DFT results

We ran PBE+D3 on Cs2Hg3S4 (Ibam) and found that its average volume per atom is 29 Å^3/atom. Experiment gives it a volume of 29.19 Å³/atom (293 K, diffraction). When eta-AuSn4 (Ccce) is calculated with SCAN, the average volume per atom is 25 Å^3/atom. Experiment gives AuSn4 (Aea2) a volume of 24.84 Å³/atom (diffraction). When KSb (P2_1/c) is calculated with GGA-PBEsol, the average volume per atom is 37 Å^3/atom. Experiment gives it a volume of 37.95 Å³/atom (diffraction). We ran GGA-PBEsol on chalcopyrite CuAlSe2 (I-42d) and found that its average volume per atom is 21 Å^3/atom. When it is measured, the volume is 21.54 Å³/atom (diffraction).